Formula, Space group, System, experiment, Method, Result
K2CuVS4, Fddd, -, -, r2SCAN+rVV10, magnetic moment 0.00 μB/atom
CdAgTlSe₂, "P2/m, monoclinic", -, -, r2SCAN with spin-orbit coupling, spin splitting at the top of the valence band with the r2SCAN meta-GGA 0.000 meV; Rashba parameter at the VBM (r2SCAN) 0.00 eV Å; r2SCAN spin splitting at the conduction band minimum 0.000 meV; Rashba coupling strength α_R at the bottom of the conduction band in r2SCAN 0.00 eV Å; valley splitting at the valence band maximum (r2SCAN) 0.000 meV
OsCaBH, "P4/nmm, tetragonal", -, -, r2SCAN, density ρ 6.71 g/cm³; energy above the lowest-energy combination of other phases 35 meV/atom; crystal binding energy relative to isolated atoms 5.13 eV atom⁻¹; density of states at the Fermi energy 0.38 per eV per atom
PtNiF₆, "P3̄1c, trigonal", -, -, PBE, theoretical bandgap energy 0.98 eV
BeCr₃Ta₃P₂, "P6̄2m, hexagonal", -, -, r2SCAN, bulk modulus K 229 GPa
Ba2CrMoO6, Fm-3m, -, -, r2SCAN, density ρ 6.75 g/cm³; energy above the lowest-energy combination of other phases 12 meV/atom; crystal binding energy relative to isolated atoms 5.76 eV atom⁻¹; density of states at the Fermi energy 0.23 per eV per atom
GeAsF₇, "P1, triclinic", -, -, rev-vdW-DF2, magnetic moment 0.00 μB/atom
NiAg₂LiSbO₅, "C2/m, monoclinic", -, -, r2SCAN+U, largest local moment 1.69 Bohr magnetons; μ_0M 0.00 T; energy gain of the FM state over the most stable alternative spin configuration -1 meV per magnetic atom
potassium calcium trifluoride, "P4/mmm, tetragonal", -, -, r2SCAN, V/N 15.9 Å³ per atom
Tm₂BaO₄, "P2₁/m, monoclinic", -, -, PBE, V/N 17.8 Å³ per atom
CeLi₂F₆, "P3̄1m, trigonal", -, -, r2SCAN, density ρ 4.15 g/cm³; energy above the lowest-energy combination of other phases 3 meV/atom; crystal binding energy relative to isolated atoms 5.01 eV atom⁻¹
Ti₃Li₂O₆, "C2, monoclinic", -, -, r2SCAN, density ρ 4.05 g/cm³; crystal binding energy relative to isolated atoms 6.11 eV atom⁻¹; density of states at the Fermi energy 0.212 per eV per atom
Hg₃Te₂I₂, "I2₁3, cubic", -, Hg3Te2I2 (C2/c): volume 34.77 Å³/atom (diffraction), r2SCAN+D3, V/N 36.0 Å³ per atom
RbKNa4As2, R-3m, -, -, HSE06, theoretical minimum direct energy gap 1.19 eV
FeCoLaSrO₆, "F4̄3m, cubic", -, -, r2SCAN+U, V/N 11.3 Å³ per atom
Pr2Co9B6, R-3m, -, -, PBE, V/N 11.4 Å³ per atom
Rb2Fe3Te4, P2, -, -, r2SCAN+rVV10, density ρ 5.25 g/cm³; crystal binding energy relative to isolated atoms 3.47 eV atom⁻¹
BiAuNa₂, "Cmcm, orthorhombic", -, -, r2SCAN+rVV10, enthalpy of formation -0.43 eV atom⁻¹
sodium azide, "C2/m, monoclinic", -, -, r2SCAN+rVV10, shear modulus G 13 GPa; Young's modulus 33 GPa
InFeLi₂O₄, "I4̄m2, tetragonal", -, -, r2SCAN+U, density ρ 5.16 g/cm³; energy above the lowest-energy combination of other phases 29 meV/atom
GaPtTm, "P6̄2m, hexagonal", -, -, PBE, density ρ 12.43 g/cm³; energy above the lowest-energy combination of other phases 10 meV/atom; density of states at the Fermi energy 0.68 per eV per atom
ScPt2Be, Amm2, -, -, r2SCAN, magnetic moment 0.00 μB/atom
PdRe₃Ta₁₃Se₂, "I4mm, tetragonal", no spin, -, r2SCAN+rVV10, V/N 17.4 Å³ per atom
Ti₃U₂Si₄, "P2₁/c, monoclinic", -, volume 17.27 Å³/atom (diffraction), r2SCAN, V/N 17.7 Å³ per atom
bismuth vanadium tetraoxide, "P6₄22, hexagonal", -, -, PBE, magnetic moment 0.00 μB/atom
LiBO2, I-42d, -, LiBO2 (P21/c): optical gap 7.56 eV (vacuum-UV transmission cutoff), rev-vdW-DF2, theoretical bandgap energy 7.30 eV
Li3Mg3As2P, P3m1, -, -, r2SCAN, density ρ 2.67 g/cm³; energy above the lowest-energy combination of other phases 3 meV/atom; crystal binding energy relative to isolated atoms 3.00 eV atom⁻¹
cerium(III) oxychloride, "P4/nmm, tetragonal", -, -, PBEsol with Hubbard-I f levels, theoretical band gap in the Hubbard-I approximation (zero or set by a 4f level) 3.7 eV
EuBaCs₂Br₆, "P2₁/c, monoclinic", -, -, PBE, theoretical bandgap energy 0.91 eV
FrRa2SbBr2, P-3m1, -, -, r2SCAN+rVV10, enthalpy of formation -1.76 eV atom⁻¹
GaAgP₂Se₆, "P3̄1c, trigonal", start: r²SCAN, "GaAgP2Se6 (α, orthorhombic, Pbca): band gap 2.6 eV", G₀W₀@r2SCAN, minimum direct G0W0 band gap (r2SCAN starting point) 1.49 eV; offset of the smallest direct gap above the band gap in G0W0 starting from r2SCAN 0.06 eV
KGdCuI5, C2/c, -, -, r2SCAN+rVV10, V/N 39.8 Å³ per atom